Calculated properties

crystal & symmetry & theory & atomic volume [Å^3/atom] & measured \\
\hline
PtPb4 & P4/nbm & PET-OMat-S (machine-learned potential) & 29 & volume 26.55 Å³/atom (diffraction) \\
NiCu & P$\bar{6}$m2, No. 187 & DFT-PBEsol & 11 & - \\
Be3PAs & Pmm2 & DFT-r2SCAN & 14 & - \\
TiO2 & Pnma & SevenNet-l3i5 (machine-learned potential) & 17 & TiO2 (P42/mnm): volume 10.41 Å³/atom (diffraction) \\